Relaxed structures from a DFT study of interstitial W in InSb (F-43m)

They can include metastable forms and reference structures, such as a clean host or a free molecule. Learned potentials proposed many of the starting structures, and made any amorphous part.

A periodic cell (27 In, 27 Sb and 1 W atoms, charge +2), relaxed in DD-RSH-CAM:
55
Lattice="9.7811 0 -9.7811 0 9.7811 -9.7811 9.7811 9.7811 0" pbc="T T T"
Sb 11.479 11.514 -17.855
Sb 14.68 14.701 -17.862
Sb 17.932 18.01 -17.934
In 16.253 13.008 -16.25
In 9.888 13.208 -16.2
Sb 14.793 11.081 -14.787
Sb 11.381 8.069 -14.692
Sb 17.855 14.705 -14.672
Sb 14.718 17.961 -14.746
Sb 8.231 11.513 -14.606
Sb 11.82 14.586 -14.268
In 9.769 3.327 -13.068
In 9.687 9.638 -13.097
In 13.037 12.313 -13.05
In 6.471 6.541 -12.975
W 13.041 16.652 -13.044
Sb 14.263 14.579 -11.828
Sb 17.86 11.507 -11.473
Sb 11.41 4.894 -11.408
Sb 8.095 8.117 -11.355
Sb 14.699 8.068 -11.386
Sb 4.921 11.457 -11.381
Sb 8.229 14.696 -11.414
Sb 11.333 17.952 -11.369
Sb 11.298 11.085 -11.293
In 16.205 13.193 -9.87
In 13.074 3.325 -9.77
In 3.335 6.542 -9.831
In 9.769 6.481 -9.774
In 6.547 9.835 -9.75
In 9.841 13.013 -9.828
In 9.689 0.295 -9.671
In 13.104 9.633 -9.689
In 6.575 16.286 -9.741
Sb 8.149 4.856 -8.151
Sb 4.941 8.123 -8.198
Sb 14.603 11.506 -8.22
Sb 11.414 14.711 -8.225
Sb 11.353 8.115 -8.104
Sb 8.161 11.491 -8.146
In 6.631 0.298 -6.62
In 3.194 9.638 -6.605
In 9.733 16.29 -6.565
In 3.229 3.327 -6.529
In 6.525 6.482 -6.533
In 12.975 6.529 -6.489
In 9.769 9.834 -6.534
Sb 8.198 8.116 -4.951
Sb 4.892 4.895 -4.892
Sb 11.392 11.457 -4.906
In 3.261 6.505 -3.259
In 9.819 6.526 -3.341
In 3.267 0.126 -3.248
In 6.532 3.321 -3.232
In 6.617 9.633 -3.197

A periodic cell (27 In, 27 Sb and 1 W atoms, charge +2, net moment 4 μB), relaxed in DD-RSH-CAM:
55
Lattice="9.7811 0 -9.7811 0 9.7811 -9.7811 9.7811 9.7811 0" pbc="T T T"
Sb 11.474 11.459 -17.875
Sb 14.709 14.641 -17.925
Sb 17.932 17.943 -17.932
In 13.093 16.3 -16.343
Sb 14.751 17.993 -14.757
Sb 11.405 8.103 -14.676
Sb 14.712 11.301 -14.711
Sb 17.921 14.638 -14.704
Sb 8.211 11.46 -14.611
Sb 11.529 14.653 -14.563
In 9.768 9.702 -13.051
In 16.337 16.301 -13.092
In 9.792 3.284 -13.048
In 13.04 12.793 -13.044
In 9.751 16.294 -12.996
W 13.056 16.602 -13.028
Sb 17.869 11.462 -11.473
Sb 14.553 14.648 -11.523
Sb 11.411 4.886 -11.412
Sb 8.128 8.117 -11.404
Sb 14.679 8.104 -11.408
Sb 11.371 11.301 -11.375
Sb 4.915 11.418 -11.387
Sb 8.164 14.64 -11.379
Sb 11.325 17.994 -11.333
In 6.516 3.315 -9.781
In 13.051 3.287 -9.79
In 9.79 6.511 -9.791
In 13.053 9.705 -9.774
In 6.521 9.757 -9.78
In 9.78 12.984 -9.777
In 6.536 16.294 -9.773
In 9.671 0.228 -9.671
In 12.986 16.309 -9.736
Sb 4.898 8.12 -8.168
Sb 14.609 11.46 -8.211
Sb 11.376 14.639 -8.158
Sb 8.153 4.912 -8.149
Sb 11.406 8.119 -8.136
Sb 8.153 11.368 -8.15
In 6.63 0.227 -6.63
In 3.253 3.285 -6.509
In 9.791 3.311 -6.516
In 6.513 6.511 -6.51
In 3.25 9.705 -6.528
In 9.785 9.754 -6.519
In 6.525 12.985 -6.524
In 9.769 16.294 -6.529
Sb 4.891 4.886 -4.89
Sb 8.174 8.115 -4.897
Sb 11.39 11.414 -4.912
In 3.263 0.108 -3.257
In 6.514 3.286 -3.252
In 3.261 6.497 -3.26
In 6.535 9.702 -3.252

A periodic cell (27 In, 27 Sb and 1 W atoms, charge +2, net moment 2 μB), relaxed in DD-RSH-CAM:
55
Lattice="9.7811 0 -9.7811 0 9.7811 -9.7811 9.7811 9.7811 0" pbc="T T T"
In 16.301 16.319 -19.536
Sb 11.451 11.478 -17.881
Sb 14.689 14.648 -17.94
Sb 17.919 17.97 -17.917
In 16.287 13.021 -16.293
In 19.551 16.316 -16.317
Sb 11.401 8.124 -14.674
Sb 14.708 11.301 -14.72
Sb 17.93 14.658 -14.703
Sb 14.689 17.896 -14.728
Sb 8.213 11.493 -14.613
Sb 11.597 14.744 -14.47
In 6.592 6.52 -13.055
In 9.755 9.723 -13.059
In 9.773 3.286 -13.034
In 13.03 6.519 -13.031
In 13.021 12.744 -13.05
W 13.066 16.547 -12.972
Sb 14.495 14.671 -11.583
Sb 11.397 4.901 -11.411
Sb 14.66 8.125 -11.393
Sb 8.129 8.151 -11.388
Sb 11.354 11.303 -11.357
Sb 4.9 11.417 -11.391
Sb 17.852 11.49 -11.438
Sb 8.127 14.649 -11.363
Sb 11.31 17.905 -11.362
In 13.035 3.283 -9.803
In 9.766 6.51 -9.788
In 6.527 9.798 -9.767
In 9.787 13.026 -9.775
In 9.675 0.218 -9.682
In 6.486 3.341 -9.742
In 3.242 6.547 -9.702
In 13.051 9.729 -9.748
Sb 4.917 8.155 -8.152
Sb 14.609 11.46 -8.162
Sb 8.153 4.916 -8.124
Sb 11.359 8.153 -8.145
Sb 8.151 11.421 -8.141
Sb 11.393 14.66 -8.144
In 6.609 0.208 -6.565
In 13.038 6.521 -6.625
In 3.237 3.282 -6.477
In 9.83 3.361 -6.48
In 6.505 6.513 -6.5
In 3.228 9.725 -6.542
In 9.766 9.792 -6.508
Sb 4.878 4.901 -4.875
Sb 8.137 8.158 -4.901
Sb 11.385 11.411 -4.874
In 3.256 0.07 -3.235
In 6.498 3.284 -3.248
In 9.663 6.506 -3.243
In 6.522 9.731 -3.219

A periodic cell (27 In, 27 Sb and 1 W atoms, charge +2, net moment 4 μB), relaxed in DD-RSH-CAM with forces of up to 0.14 eV/Å left:
55
Lattice="9.7811 0 -9.7811 0 9.7811 -9.7811 9.7811 9.7811 0" pbc="T T T"
Sb 11.455 11.47 -17.871
Sb 14.685 14.651 -17.934
Sb 17.919 17.947 -17.918
In 19.551 16.307 -16.301
Sb 14.723 17.973 -14.763
Sb 11.4 8.126 -14.669
Sb 14.702 11.318 -14.712
Sb 17.92 14.654 -14.69
Sb 8.205 11.476 -14.606
Sb 11.529 14.688 -14.54
In 6.554 6.536 -13.079
In 9.78 3.286 -13.036
In 13.031 6.516 -13.032
In 9.759 9.72 -13.044
In 13.023 12.791 -13.044
W 13.091 16.58 -12.961
Sb 17.858 11.473 -11.45
Sb 14.558 14.628 -11.506
Sb 11.4 4.897 -11.408
Sb 8.12 8.137 -11.395
Sb 14.66 8.127 -11.397
Sb 11.357 11.319 -11.363
Sb 4.899 11.412 -11.386
Sb 8.136 14.653 -11.374
Sb 11.292 17.981 -11.33
In 13.037 3.284 -9.796
In 9.773 6.518 -9.788
In 16.297 6.53 -9.766
In 13.041 9.728 -9.758
In 6.526 9.784 -9.763
In 9.778 13.025 -9.774
In 9.665 0.22 -9.666
In 6.51 3.32 -9.744
In 3.208 6.55 -9.727
Sb 4.899 8.14 -8.16
Sb 14.604 11.46 -8.18
Sb 8.153 4.924 -8.126
Sb 11.376 8.142 -8.136
Sb 8.147 11.414 -8.141
Sb 11.387 14.656 -8.144
In 6.615 0.214 -6.594
In 13.057 6.525 -6.583
In 3.239 3.285 -6.483
In 9.805 3.335 -6.487
In 6.499 6.52 -6.499
In 3.239 9.722 -6.531
In 9.763 9.779 -6.513
In 6.507 13.022 -6.514
Sb 4.879 4.897 -4.875
Sb 8.148 8.142 -4.893
Sb 11.384 11.406 -4.886
In 3.252 0.077 -3.239
In 6.496 3.284 -3.243
In 9.71 6.52 -3.223
In 6.517 9.728 -3.236

A periodic cell (27 In, 27 Sb and 1 W atoms), relaxed in DD-RSH-CAM:
55
Lattice="9.7811 0 -9.7811 0 9.7811 -9.7811 9.7811 9.7811 0" pbc="T T T"
Sb 14.795 14.543 -18.154
Sb 11.329 11.439 -17.902
Sb 17.842 18.058 -17.909
In 9.839 6.757 -16.352
In 6.396 9.797 -16.146
Sb 18.246 14.568 -14.868
Sb 11.496 8.279 -14.651
Sb 14.697 11.428 -14.737
Sb 11.619 14.807 -14.74
Sb 8.109 11.465 -14.596
Sb 14.742 17.51 -14.54
In 7.063 6.421 -13.12
In 13.242 13.146 -13.066
In 13.07 6.577 -13.03
In 9.874 9.925 -13.012
In 16.315 9.906 -12.994
In 6.486 13.059 -12.907
W 12.739 16.415 -12.774
In 9.994 16.727 -12.799
Sb 4.719 11.225 -11.608
Sb 14.815 15.034 -11.551
Sb 11.474 4.929 -11.379
Sb 14.688 8.232 -11.398
Sb 8.265 8.259 -11.374
Sb 11.456 11.622 -11.358
Sb 8.275 14.767 -11.427
Sb 17.893 11.552 -11.342
In 11.721 14.966 -10.702
Sb 2.44 8.182 -10.554
In 6.221 9.563 -9.865
In 3.235 12.885 -9.855
In 9.845 6.571 -9.751
In 13.056 9.883 -9.784
In 6.472 3.455 -9.71
In 9.486 12.875 -9.621
Sb 4.602 7.846 -8.321
Sb 7.883 11.135 -8.175
Sb 8.159 5.04 -8.077
Sb 11.47 8.224 -8.136
Sb 14.686 11.479 -8.11
Sb 11.203 14.524 -8.019
In 13.196 6.432 -6.804
In 3.334 9.779 -6.666
In 3.325 3.322 -6.454
In 9.732 3.344 -6.452
In 6.489 6.702 -6.489
In 9.751 9.808 -6.518
In 6.576 13.052 -6.546
Sb 11.418 11.409 -4.909
Sb 4.956 4.956 -4.836
Sb 8.184 8.23 -4.771
In 12.76 9.45 -3.451
In 0.091 3.249 -3.189
In 9.794 9.744 -0.116
In 6.59 6.571 -0.049

A periodic cell (27 In, 27 Sb and 1 W atoms, net moment 2 μB), relaxed in DD-RSH-CAM with forces of up to 0.11 eV/Å left:
55
Lattice="9.7811 0 -9.7811 0 9.7811 -9.7811 9.7811 9.7811 0" pbc="T T T"
Sb 14.77 14.536 -18.098
Sb 11.332 11.407 -17.937
Sb 17.831 17.986 -17.905
In 9.82 6.696 -16.318
Sb 14.669 11.383 -14.752
Sb 18.128 14.609 -14.808
Sb 11.625 14.776 -14.789
Sb 11.485 8.247 -14.664
Sb 8.155 11.471 -14.634
Sb 14.678 17.729 -14.637
In 6.911 6.544 -13.156
In 13.203 13.103 -13.082
In 16.312 9.846 -13.043
In 9.874 9.899 -13.029
In 6.587 13.153 -12.991
In 13.083 19.471 -12.996
W 12.712 16.271 -12.766
In 9.968 16.617 -12.732
Sb 14.84 14.944 -11.568
Sb 4.966 11.395 -11.466
Sb 11.45 4.899 -11.409
Sb 14.669 8.208 -11.425
Sb 8.245 8.267 -11.388
Sb 11.459 11.583 -11.392
Sb 17.832 11.564 -11.405
Sb 8.263 14.769 -11.358
Sb 12.018 18.178 -10.701
In 11.926 15.17 -10.443
In 19.417 9.804 -9.858
In 9.813 6.539 -9.8
In 6.297 9.563 -9.761
In 13.032 9.847 -9.814
In 3.226 12.919 -9.842
In 6.486 3.453 -9.7
In 9.547 12.854 -9.673
Sb 4.521 7.826 -8.434
Sb 11.444 8.189 -8.181
Sb 14.661 11.468 -8.158
Sb 8.156 5.05 -8.074
Sb 7.986 11.146 -8.123
Sb 11.183 14.423 -7.924
In 13.192 6.468 -6.8
In 3.324 9.728 -6.696
In 6.435 6.768 -6.56
In 9.766 3.336 -6.504
In 9.799 9.732 -6.468
In 6.569 13.012 -6.536
In 6.453 0.072 -6.448
In 3.34 3.229 -6.39
Sb 4.956 4.968 -4.88
Sb 8.206 8.145 -4.765
Sb 11.457 11.322 -4.834
In 3.273 6.539 -3.267
In 0.067 3.236 -3.239
In 6.518 6.549 -0.04

A periodic cell (27 In, 27 Sb and 1 W atoms, charge +1, net moment 1 μB), relaxed in DD-RSH-CAM:
55
Lattice="9.7811 0 -9.7811 0 9.7811 -9.7811 9.7811 9.7811 0" pbc="T T T"
In 16.337 16.319 -19.505
Sb 11.466 11.493 -17.866
Sb 14.716 14.608 -17.941
Sb 17.934 18.034 -17.932
In 13.133 16.307 -16.369
In 9.914 13.224 -16.225
Sb 14.863 17.893 -14.845
Sb 11.402 8.098 -14.689
Sb 14.73 11.248 -14.725
Sb 17.952 14.61 -14.735
Sb 8.268 11.528 -14.626
Sb 11.678 14.763 -14.418
In 9.746 9.697 -13.072
In 16.356 16.26 -13.12
W 13.034 16.817 -13.056
In 3.28 9.783 -13.026
In 13.045 12.691 -13.04
In 9.707 16.252 -12.97
Sb 14.398 14.764 -11.662
Sb 17.816 11.528 -11.453
Sb 11.41 4.88 -11.416
Sb 8.119 8.097 -11.425
Sb 14.685 8.097 -11.393
Sb 11.357 11.248 -11.357
Sb 4.904 11.396 -11.422
Sb 8.131 14.608 -11.341
Sb 11.206 17.894 -11.263
In 6.395 3.455 -9.851
In 9.774 6.5 -9.789
In 6.506 9.743 -9.806
In 9.778 12.954 -9.765
In 9.697 0.279 -9.726
In 13.068 9.698 -9.741
In 12.936 16.319 -9.724
Sb 4.894 8.101 -8.181
Sb 14.62 11.495 -8.22
Sb 8.156 4.881 -8.149
Sb 11.404 8.1 -8.13
Sb 8.157 11.32 -8.145
Sb 11.367 14.611 -8.137
In 6.612 0.283 -6.572
In 3.24 9.699 -6.561
In 9.748 16.319 -6.57
In 3.237 3.253 -6.488
In 6.524 6.498 -6.522
In 9.812 9.741 -6.485
In 6.531 12.955 -6.531
Sb 4.889 4.879 -4.892
Sb 8.176 8.096 -4.886
Sb 11.42 11.378 -4.86
In 0.009 3.262 -3.269
In 6.517 3.27 -3.253
In 3.264 6.499 -3.259
In 6.561 9.697 -3.228
In 3.28 3.261 -0.03

A periodic cell (27 In, 27 Sb and 1 W atoms, charge +1, net moment 3 μB), relaxed in DD-RSH-CAM with forces of up to 0.10 eV/Å left:
55
Lattice="9.7811 0 -9.7811 0 9.7811 -9.7811 9.7811 9.7811 0" pbc="T T T"
Sb 14.726 14.597 -17.959
Sb 11.46 11.487 -17.871
Sb 17.933 18.007 -17.931
In 13.126 16.271 -16.391
In 19.525 16.306 -16.333
Sb 14.878 17.849 -14.869
Sb 11.397 8.106 -14.687
Sb 14.699 11.306 -14.695
Sb 17.965 14.592 -14.719
Sb 8.222 11.487 -14.624
Sb 11.561 14.731 -14.528
In 9.768 9.72 -13.059
In 16.392 16.264 -13.121
W 13.004 16.878 -13.078
In 13.051 12.838 -13.032
In 9.691 16.264 -12.967
Sb 14.524 14.755 -11.554
Sb 17.859 11.488 -11.46
Sb 11.413 4.892 -11.414
Sb 8.137 8.117 -11.418
Sb 14.688 8.103 -11.395
Sb 11.389 11.306 -11.382
Sb 4.892 11.399 -11.414
Sb 8.126 14.592 -11.362
Sb 11.205 17.849 -11.213
In 6.46 3.382 -9.839
In 9.785 6.513 -9.785
In 6.503 9.748 -9.801
In 13.067 9.719 -9.76
In 9.779 12.959 -9.77
In 9.72 0.229 -9.723
In 6.563 16.305 -9.745
In 12.952 16.27 -9.693
Sb 8.149 4.902 -8.153
Sb 4.881 8.119 -8.169
Sb 14.625 11.489 -8.216
Sb 11.418 8.116 -8.136
Sb 8.155 11.325 -8.146
Sb 11.359 14.596 -8.116
In 6.583 0.23 -6.579
In 3.251 3.261 -6.487
In 9.838 3.373 -6.47
In 6.513 6.513 -6.523
In 3.24 9.722 -6.537
In 9.811 9.746 -6.491
In 6.531 12.959 -6.524
Sb 4.888 4.892 -4.89
Sb 8.164 8.113 -4.889
Sb 11.424 11.39 -4.877
In 3.27 0.031 -3.252
In 0.033 3.257 -3.265
In 6.493 3.264 -3.256
In 3.261 6.513 -3.26
In 6.539 9.715 -3.239
In 3.271 3.267 -0.03

A periodic cell (27 In, 27 Sb and 1 W atoms, charge +3, net moment 1 μB), relaxed in DD-RSH-CAM:
55
Lattice="9.7811 0 -9.7811 0 9.7811 -9.7811 9.7811 9.7811 0" pbc="T T T"
In 16.309 16.325 -19.542
Sb 11.468 11.483 -17.864
Sb 14.686 14.67 -17.914
Sb 17.919 17.975 -17.923
In 9.754 6.549 -16.303
In 16.275 13.039 -16.271
Sb 11.399 8.109 -14.661
Sb 14.743 11.236 -14.746
Sb 17.901 14.681 -14.68
Sb 14.681 17.921 -14.705
Sb 8.2 11.486 -14.597
Sb 11.652 14.671 -14.414
In 9.732 9.695 -13.067
In 9.773 3.308 -13.032
In 6.573 6.545 -13.012
In 13.031 6.504 -13.03
In 13.023 12.569 -13.041
W 13.037 16.533 -13.024
Sb 14.41 14.648 -11.656
Sb 17.863 11.48 -11.461
Sb 11.4 4.903 -11.402
Sb 14.666 8.108 -11.405
Sb 8.118 8.16 -11.352
Sb 4.905 11.446 -11.375
Sb 8.156 14.667 -11.378
Sb 11.356 17.917 -11.377
Sb 11.318 11.238 -11.32
In 6.492 3.335 -9.772
In 13.036 3.304 -9.783
In 9.772 6.502 -9.777
In 9.795 13.037 -9.783
In 9.673 0.252 -9.66
In 3.271 6.54 -9.702
In 13.071 9.693 -9.739
In 6.53 9.833 -9.75
Sb 4.93 8.159 -8.159
Sb 14.589 11.477 -8.189
Sb 11.381 14.68 -8.153
Sb 8.144 4.909 -8.136
Sb 11.353 8.157 -8.128
Sb 8.147 11.465 -8.133
In 6.62 0.253 -6.61
In 13.021 6.536 -6.596
In 3.238 3.306 -6.493
In 9.804 3.346 -6.484
In 6.504 6.5 -6.505
In 3.213 9.692 -6.547
In 9.765 9.827 -6.52
Sb 4.878 4.902 -4.879
Sb 8.162 8.153 -4.931
Sb 11.378 11.445 -4.891
In 9.695 6.534 -3.262
In 3.254 0.122 -3.241
In 6.5 3.303 -3.245
In 6.552 9.694 -3.218

A periodic cell (27 In, 27 Sb and 1 W atoms, charge +3, net moment 3 μB), relaxed in DD-RSH-CAM:
55
Lattice="9.7811 0 -9.7811 0 9.7811 -9.7811 9.7811 9.7811 0" pbc="T T T"
Sb 11.473 11.469 -17.871
Sb 14.689 14.666 -17.919
Sb 17.919 17.944 -17.924
In 9.766 6.535 -16.295
In 16.278 13.032 -16.278
Sb 11.399 8.116 -14.661
Sb 14.72 11.28 -14.722
Sb 17.911 14.672 -14.69
Sb 14.684 17.954 -14.705
Sb 8.197 11.474 -14.59
Sb 11.558 14.652 -14.508
In 9.751 9.703 -13.051
In 9.779 3.311 -13.039
In 6.581 6.52 -13.022
In 13.031 6.51 -13.03
In 13.024 12.691 -13.04
W 13.049 16.54 -13.012
Sb 14.505 14.628 -11.557
Sb 17.866 11.467 -11.472
Sb 11.401 4.901 -11.403
Sb 14.664 8.115 -11.403
Sb 8.119 8.154 -11.369
Sb 4.914 11.442 -11.368
Sb 8.147 14.664 -11.371
Sb 11.358 17.952 -11.373
Sb 11.34 11.281 -11.345
In 13.041 3.307 -9.786
In 9.783 6.521 -9.79
In 16.296 6.53 -9.769
In 13.052 9.702 -9.759
In 9.788 13.031 -9.781
In 9.658 0.233 -9.65
In 6.529 3.299 -9.738
In 3.259 6.526 -9.69
In 6.533 9.813 -9.747
Sb 4.916 8.156 -8.153
Sb 14.585 11.462 -8.186
Sb 8.144 4.94 -8.136
Sb 11.364 8.153 -8.133
Sb 8.146 11.448 -8.134
Sb 11.375 14.671 -8.147
In 6.633 0.233 -6.621
In 13.027 6.522 -6.598
In 3.237 3.308 -6.492
In 9.77 3.312 -6.52
In 6.494 6.519 -6.493
In 3.228 9.703 -6.526
In 9.759 9.805 -6.524
Sb 4.878 4.901 -4.877
Sb 8.158 8.148 -4.915
Sb 11.369 11.442 -4.904
In 9.694 6.512 -3.256
In 3.253 0.158 -3.244
In 6.498 3.307 -3.24
In 6.53 9.701 -3.234

A periodic cell (27 In, 27 Sb and 1 W atoms), relaxed in DD-RSH-CAM:
55
Lattice="9.7811 0 -9.7811 0 9.7811 -9.7811 9.7811 9.7811 0" pbc="T T T"
In 13.142 13.176 -19.367
In 16.23 16.282 -19.348
Sb 11.427 11.483 -17.877
Sb 17.911 18.021 -17.904
Sb 15.032 14.387 -17.51
In 13.116 9.964 -16.184
In 9.795 13.085 -16.243
In 12.991 16.251 -16.24
In 19.344 16.279 -16.215
Sb 15.006 11.825 -15.004
Sb 17.514 14.395 -14.996
Sb 11.408 8.147 -14.729
Sb 8.113 11.451 -14.648
W 14.605 14.632 -14.649
Sb 14.572 17.993 -14.634
Sb 11.333 14.73 -14.513
In 9.745 9.741 -13.113
In 16.186 9.972 -13.104
In 19.363 13.167 -13.114
In 12.984 6.562 -12.987
In 13.028 12.998 -13.015
In 16.174 16.283 -13.033
Sb 8.149 8.017 -11.524
Sb 11.481 11.3 -11.489
Sb 11.413 4.814 -11.411
Sb 14.726 8.145 -11.408
Sb 17.884 11.466 -11.403
Sb 4.872 11.488 -11.345
Sb 8.081 14.718 -11.323
Sb 14.537 14.725 -11.323
Sb 11.355 18.026 -11.343
In 9.968 13.124 -9.959
In 6.464 9.644 -9.93
In 9.764 6.441 -9.802
In 13.105 9.739 -9.754
In 16.252 13.075 -9.775
In 9.756 0.129 -9.729
In 3.161 6.63 -9.67
Sb 8.802 10.795 -8.786
Sb 11.488 8.013 -8.186
Sb 8.119 4.889 -8.113
Sb 4.873 8.228 -8.08
Sb 14.629 11.451 -8.115
Sb 11.322 14.721 -8.071
In 7.223 12.367 -7.194
In 6.472 0.028 -6.482
In 3.227 3.308 -6.488
In 6.505 6.542 -6.501
In 9.949 9.632 -6.449
Sb 4.856 4.942 -4.851
Sb 8.077 8.235 -4.868
Sb 11.341 11.492 -4.861
In 3.19 0.104 -3.184
In 6.5 3.304 -3.23
In 9.674 6.644 -3.152

A periodic cell (27 In, 27 Sb and 1 W atoms, charge -4), relaxed in DD-RSH-CAM:
55
Lattice="9.7811 0 -9.7811 0 9.7811 -9.7811 9.7811 9.7811 0" pbc="T T T"
Sb 14.884 14.26 -18.349
Sb 11.366 11.355 -17.922
Sb 17.658 17.999 -17.731
In 13.2 15.818 -16.782
In 10.378 13.26 -15.908
In 15.929 19.525 -15.903
Sb 18.286 14.447 -14.905
Sb 8.207 11.462 -14.82
Sb 11.454 8.255 -14.704
Sb 14.725 17.152 -14.674
Sb 14.405 11.666 -14.646
In 12.157 13.623 -13.528
In 16.188 9.979 -13.182
In 12.929 19.152 -13.239
In 7.04 6.25 -13.13
In 13.031 6.538 -13.061
In 6.582 12.959 -13.068
In 9.739 9.857 -13.033
W 12.688 16.418 -12.852
Sb 14.675 14.524 -12.078
In 10.057 16.311 -12.107
Sb 4.917 11.082 -11.694
Sb 14.563 8.34 -11.469
Sb 11.328 11.652 -11.515
Sb 11.481 4.857 -11.366
Sb 8.319 8.031 -11.378
Sb 17.686 11.653 -11.39
Sb 7.98 14.653 -11.207
Sb 11.765 18.476 -10.681
In 12.88 15.888 -10.097
In 3.243 12.642 -10.034
In 12.996 10.104 -9.854
In 16.14 6.691 -9.782
In 6.413 9.499 -9.846
In 6.409 3.782 -9.727
In 19.156 9.909 -9.709
In 9.593 12.884 -9.652
In 9.931 6.51 -9.562
Sb 4.844 7.788 -8.222
Sb 11.349 14.572 -8.157
Sb 11.67 8.271 -8.15
Sb 8.075 11.076 -8.102
Sb 14.799 11.519 -8.147
Sb 8.392 4.803 -7.888
In 3.442 9.751 -6.656
In 0.08 6.645 -6.637
In 3.336 3.286 -6.504
In 6.553 12.886 -6.51
In 6.757 6.634 -6.41
In 9.829 9.594 -6.388
Sb 11.086 6.448 -5.203
Sb 4.978 4.942 -4.867
Sb 11.523 11.326 -4.902
Sb 8.294 8.115 -4.492
In 0.115 3.129 -3.188

A periodic cell (27 In and 27 Sb atoms), relaxed in HSE06:
54
Lattice="9.7811 0 -9.7811 0 9.7811 -9.7811 9.7811 9.7811 0" pbc="T T T"
In 16.298 16.299 -19.553
Sb 11.406 11.402 -17.93
Sb 14.663 14.662 -17.93
Sb 17.922 17.932 -17.922
In 9.773 13.028 -16.303
In 16.294 13.035 -16.299
In 16.288 19.558 -16.288
Sb 11.408 8.139 -14.671
Sb 8.147 11.401 -14.664
Sb 14.66 11.404 -14.674
Sb 11.394 14.666 -14.668
Sb 17.919 14.672 -14.669
Sb 14.645 17.925 -14.671
In 9.783 3.278 -13.036
In 13.049 6.531 -13.029
In 9.782 9.767 -13.038
In 16.3 9.792 -13.03
In 13.027 13.033 -13.042
In 16.281 16.298 -13.044
Sb 11.413 4.9 -11.405
Sb 8.143 8.142 -11.414
Sb 14.671 8.163 -11.395
Sb 4.875 11.402 -11.422
Sb 11.401 11.404 -11.408
Sb 17.931 11.427 -11.41
Sb 8.133 14.665 -11.412
Sb 14.654 14.666 -11.417
Sb 11.38 17.936 -11.42
In 6.519 3.27 -9.772
In 9.784 6.532 -9.774
In 6.508 9.772 -9.79
In 13.04 9.796 -9.763
In 19.542 9.783 -9.777
In 3.253 13.032 -9.781
In 9.763 13.032 -9.784
In 13.017 16.302 -9.803
Sb 4.876 8.136 -8.167
Sb 8.13 11.403 -8.16
Sb 11.395 14.669 -8.162
Sb 8.153 4.898 -8.147
Sb 11.402 8.168 -8.14
Sb 14.67 11.423 -8.136
In 3.25 3.272 -6.518
In 6.516 6.524 -6.521
In 13.024 6.509 -6.517
In 3.256 9.767 -6.522
In 9.77 9.797 -6.513
In 9.774 16.295 -6.52
Sb 4.883 4.896 -4.889
Sb 8.137 8.161 -4.892
Sb 11.406 11.416 -4.883
In 6.507 3.253 -3.265
In 9.755 6.519 -3.264
In 13.018 9.779 -3.264

A periodic cell (27 In, 27 Sb and 1 W atoms, charge +1, net moment 3 μB), relaxed in HSE06 with forces of up to 0.10 eV/Å left:
55
Lattice="9.7811 0 -9.7811 0 9.7811 -9.7811 9.7811 9.7811 0" pbc="T T T"
Sb 14.711 14.571 -17.966
Sb 11.436 11.441 -17.892
Sb 17.932 17.948 -17.927
Sb 14.888 17.795 -14.778
Sb 11.414 8.126 -14.667
Sb 14.69 11.356 -14.672
Sb 17.974 14.622 -14.693
Sb 8.198 11.444 -14.646
Sb 11.51 14.671 -14.574
W 12.531 17.011 -13.545
In 9.797 3.283 -13.015
In 6.635 6.441 -13.021
In 9.788 9.752 -13.046
In 13.091 12.929 -12.992
Sb 11.427 4.899 -11.397
Sb 8.173 8.139 -11.397
Sb 14.695 8.12 -11.391
Sb 4.869 11.356 -11.435
Sb 11.414 11.356 -11.391
Sb 17.906 11.442 -11.433
Sb 8.116 14.568 -11.371
Sb 14.643 14.698 -11.442
Sb 11.287 17.786 -11.199
In 6.503 3.301 -9.799
In 9.809 6.521 -9.76
In 6.506 9.75 -9.797
In 13.065 9.748 -9.773
In 9.809 12.988 -9.756
In 6.544 16.282 -9.759
In 9.738 0.12 -9.738
In 3.279 6.446 -9.675
Sb 8.149 4.911 -8.153
Sb 8.145 11.364 -8.159
Sb 14.651 11.443 -8.175
Sb 4.901 8.141 -8.133
Sb 11.428 8.152 -8.136
Sb 11.392 14.627 -8.112
In 13.162 6.52 -6.655
In 6.561 0.123 -6.557
In 3.287 3.288 -6.507
In 9.79 3.316 -6.518
In -0.001 6.522 -6.522
In 6.54 6.524 -6.498
In 3.252 9.751 -6.514
In 9.802 9.783 -6.504
In 6.544 12.988 -6.497
Sb 4.907 4.902 -4.876
Sb 8.166 8.154 -4.879
Sb 11.382 11.488 -4.924
In 6.488 3.224 -3.268
In 12.973 9.873 -3.327
In 3.273 6.521 -3.248
In 9.64 6.508 -3.153
In 6.529 9.749 -3.241
In 3.256 3.224 -0.034

A periodic cell (27 In, 27 Sb and 1 W atoms, charge +1, net moment 3 μB), relaxed in DD-RSH-CAM:
55
Lattice="9.7811 0 -9.7811 0 9.7811 -9.7811 9.7811 9.7811 0" pbc="T T T"
Sb 14.717 14.562 -17.971
Sb 11.438 11.439 -17.895
Sb 17.931 17.958 -17.928
In 9.778 6.534 -16.305
Sb 14.876 17.791 -14.784
Sb 11.417 8.131 -14.665
Sb 14.687 11.367 -14.671
Sb 17.979 14.628 -14.693
Sb 8.196 11.443 -14.643
Sb 11.49 14.669 -14.593
W 12.528 17.003 -13.547
In 9.801 3.284 -13.016
In 6.628 6.443 -13.021
In 9.793 9.757 -13.043
In 13.084 12.949 -12.999
Sb 11.429 4.902 -11.397
Sb 8.171 8.142 -11.401
Sb 14.696 8.122 -11.389
Sb 4.878 11.352 -11.425
Sb 11.415 11.366 -11.393
Sb 17.907 11.442 -11.437
Sb 8.108 14.559 -11.363
Sb 14.649 14.693 -11.437
Sb 11.279 17.781 -11.211
In 6.51 3.291 -9.793
In 9.803 6.523 -9.765
In 6.519 9.752 -9.784
In 13.065 9.753 -9.779
In 6.546 16.286 -9.755
In 9.746 0.119 -9.747
In 3.279 6.448 -9.684
In 9.811 12.989 -9.748
Sb 8.147 4.91 -8.156
Sb 14.649 11.443 -8.174
Sb 4.896 8.144 -8.136
Sb 11.428 8.153 -8.142
Sb 8.159 11.358 -8.144
Sb 11.393 14.634 -8.108
In 13.151 6.504 -6.67
In 6.554 0.123 -6.548
In 3.287 3.289 -6.504
In 9.783 3.306 -6.525
In 6.535 6.526 -6.505
In 3.255 9.756 -6.511
In 9.818 9.776 -6.487
In 6.554 12.988 -6.494
Sb 4.907 4.904 -4.875
Sb 8.159 8.155 -4.881
Sb 11.397 11.48 -4.909
In 6.483 3.222 -3.269
In 12.991 9.862 -3.31
In 3.275 6.523 -3.247
In 9.621 6.491 -3.164
In 6.522 9.754 -3.242
In 3.255 3.222 -0.038
